DFT results

We ran PBE on Li₂NbBiO₆ [R3̄] and found that its θD^el is 517.4 K.

In experiments on NiSi (Pnma), the formation enthalpy is -86.1 kJ/mol (298 K). We ran LDA on MnP-type NiSi (remark: doubtful: it includes the strain energy of another functional's geometry) and found that its formation energy per atom is -0.59 eV/atom.

When HfCu [Pm-3m] is calculated with PBEsol, the mean atomic volume is 16.3 Å³ per atom.

When an isolated sheet of WSSe [P3̄m1] (2 layers) is calculated with LDA, the ionization energy is 4.46 eV.

Experiment gives Sn3N4 (Fd-3m) an ionisation energy of 5.9 eV (film). When the (0001) surface of β-Sn₃N₄ [P6₃/m] (3.5 Å film) is calculated with PBE, the ionization energy is 6.05 eV.

We ran LDA on the (100) surface of Hf₃Ge₂ [P4/mbm] (10.6 Å film) and found that its vacuum work function is 4.19 eV.

We ran r²SCAN on Ga substituting for Li in LiAl [I41/amd] (under -0.75% of biaxial strain in the (001) plane, 1 in 16) (remark: doubtful: it includes the strain energy of another functional's geometry) and found that its substitution energy E_sub is 0.87 eV.

When the (112̄0) surface of NbP [P6̄m2] (8.2 Å film) is calculated with r²SCAN, the surface energy is 2.46 J m⁻².

When GeSi2 [P-3m1] (under -1.2% of biaxial strain in the (0001) plane ({111} on the underlying cubic axes)) is calculated with r²SCAN, the calculated width of the largest electronic gap close to EF is 0.507 eV and the calculated highest occupied to lowest unoccupied eigenvalue gap is 0.507 eV.

We ran PBEsol on the (110) surface of TaReS₂Te₂ [Imm2] (5.1 Å film) and found that its DOS within ~0.2 eV of EF is 0.779 states/eV per atom.

When TaSi2 (P6222) is measured, the work function is 4.71 eV (298 K). We ran PBEsol on the (0001) surface of C40 TaSi₂ (10.9 Å film) and found that its vacuum work function is 4.25 eV.

When the (100) surface of BaSrCuO3 [Pmmn] (3.7 Å film) is calculated with PBE (remark: doubtful), the magnetic moment is 0.04 μB per atom.

Measurements on undoped SiO2 (quartz, P3121) find a band gap of 9.0 eV (approximate). When Ga substituting for Si (GaSi) in α-cristobalite SiO₂ [P4₁2₁2] (25% Ga) is calculated with PBE (remark: doubtful), the calculated width of the largest electronic gap close to EF is 4.789 eV.

When Al5GaAs6 [P31m] is calculated with PBEsol, the D_calc is 3.941 g/cm^3, the average nearest-neighbor distance ⟨dNN⟩ is 2.459 angstrom, the length of lattice vector a is 6.947 angstrom, the c lattice constant is 6.595 angstrom, the mean interatomic distance between gallium and its 4 nearest neighbouring atoms is 2.467 angstrom and the mean interatomic distance between aluminum and its 4 nearest neighbouring atoms is 2.461 angstrom.

We ran PBE+U on CdZn₃S₃O [Amm2] and found that its harmonic average of the effective mass of holes over crystal directions is 0.389 m₀.

We ran PBEsol on F substituting for O (FO) in Na₂MoO₄ [I4₁/amd] (1 in 16) and found that its substitution energy E_sub is 0.85 eV.